crystal  symmetry  case  method  remark  result  lab value
ZrSeS  P3m1, No. 156  -  OFR2  -  volume 24.1 Å³ per atom  -
ilmenite NaBiO3  R-3, No. 148  -  HSE06  -  calculated band gap 2.79 eV  band gap = 2.62 eV
HgIn2S4  Fd-3m  -  r2SCAN  -  lattice constant a 10.943 Å  a = 10.83 Å (spinel)
β-brass (CuZn)  Pm-3m  -  optB86b-vdW  -  formation energy -0.09 eV per atom  formation enthalpy = -23.45 kJ/mol (β′, 298 K)
copper nitride (CuN3)  I4_1/a, No. 88  -  HSE06  -  formation energy 0.62 eV per atom  formation enthalpy = 281 kJ/mol
C15 NdPt2  -  -  r2SCAN  -  formation energy -1.15 eV per atom  formation enthalpy = -293.8 kJ/mol (powder, direct synthesis calorimetry)
cobalt phosphide (CoP)  Pnma, No. 62  -  MS2  -  elastic constant C33 314 GPa; elastic constant C44 104 GPa; elastic constant C66 127 GPa  -
ruthenium manganese germanide (Ru2MnGe)  Fm-3m, No. 225  -  BLYP  in its own antiferromagnetic order  net magnetic moment 0.00 μB per atom  -
RbAg2SbS4  P3_221, No. 154  -  HSE06, corrected for spin-orbit coupling  -  calculated band gap 1.83 eV  -
O3-LiCoO2  -  -  r²SCAN+D3  the highest of several in any direction  LO phonon at Γ 695 cm⁻¹  -
silver molybdenum oxide (Ag2Mo2O7)  P-1, No. 2  -  revPBE  it relaxed far from the starting structure  volume 28.6 Å³ per atom  volume = 13.37 Å³/atom (diffraction)
rhombohedral TiF3  -  -  PBE  -  formation energy -3.34 eV per atom  formation enthalpy = -343.1 kcal/mol (298 K)
Ce-Al compound CeAl2  Fd-3m, No. 227  -  LDA  -  volume 19.8 Å³ per atom  volume = 21.74 Å³/atom (diffraction)
chalcopyrite CuFeS2  -  -  B3LYP  the highest of several in any direction  LO phonon at Γ 378 cm⁻¹  -
Ba4Ga4SnSe12  P-421c  on the r2SCAN+rVV10 structure  HSE06  -  calculated band gap 2.41 eV  band gap = 2.16 eV (tetragonal)
Ag2In2GeSe6  Cc, No. 9  cell and ions relaxed in r2SCAN+rVV10  HISS  -  calculated band gap 1.73 eV  optical gap = 1.59 eV (single crystal, 200 K)
MnP-type RhGe  -  -  HSE06  -  formation energy -0.70 eV per atom  formation enthalpy = -113.8 kJ/mol (direct synthesis calorimetry)
TiOCl  Pmmn, No. 59  -  r²SCAN+rVV10  -  volume 16.9 Å³ per atom  volume = 17.06 Å³/atom (diffraction)
Y-211 (BaY2CuO5)  -  -  B3LYP  -  calculated least direct gap 3.69 eV  -
tetragonal Na3PS4  P-42_1c, No. 114  -  PBE  -  lattice constant a 7.017 Å; lattice constant c 7.163 Å  a = 6.959, c = 7.083 Å (300 K, diffraction)
C15 TaV2  -  -  BEEF-vdW  -  volume 15.1 Å³ per atom  volume = 15.29 Å³/atom (diffraction)
orthorhombic LaRhO3  -  r2SCAN-optimized structure  HSE06 with spin-orbit coupling  -  calculated band gap 2.12 eV  band gap = 1.35 eV
orthorhombic SrPbO3  -  r2SCAN-optimized structure  r²SCAN with independent particles and HSE06's gap, where absorption reaches 1 per μm  -  calculated optical gap 1.85 eV  band gap = 1.76 eV (optical)
alpha-CuInSe2  -  -  B3LYP  -  Debye temperature 234 K  Debye temperature = 218 K (chalcopyrite)
TlAsS2  P21/c  -  r²SCAN-L  -  lattice constant a 6.228 Å; lattice constant b 11.513 Å; lattice constant c 12.603 Å; cell angle β 104.75 degrees  -
B2 PdAl  Pm-3m  -  HSE06+D3  -  formation energy -1.06 eV per atom  PdAl (phase not stated): formation enthalpy = -180 kJ/mol
Cr2O3  R-3c  -  PBE  -  formation energy -1.98 eV per atom  formation enthalpy = -1139.7 kJ/mol (298 K)
potassium niobium oxide (KNbO3)  Pm-3m, No. 221  -  rVV10  -  bulk modulus 177 GPa  KNbO3 (orthorhombic, Amm2): bulk modulus = 143 GPa (300 K, isothermal, Murnaghan fit to 12 GPa, high-pressure X-ray diffraction)
CaSnSiO5  C2/c  -  BEEF-vdW  -  volume 12.7 Å³ per atom  volume = 12.17 Å³/atom (diffraction)
galena (PbS)  Fm-3m  -  r²SCAN+rVV10  -  lattice constant a 5.941 Å  a = 5.93 Å (single crystal, 300 K)
cubic Laves phase YRh2  -  -  PET-OMat (a learned potential that was trained on PBE), at its own relaxed structure and not DFT's  -  volume 17.9 Å³ per atom  volume = 17.49 Å³/atom (diffraction)
Na2CdGe2S6  Cc, No. 9  -  RPBE  it relaxed far from the starting structure  formation energy -0.67 eV per atom  -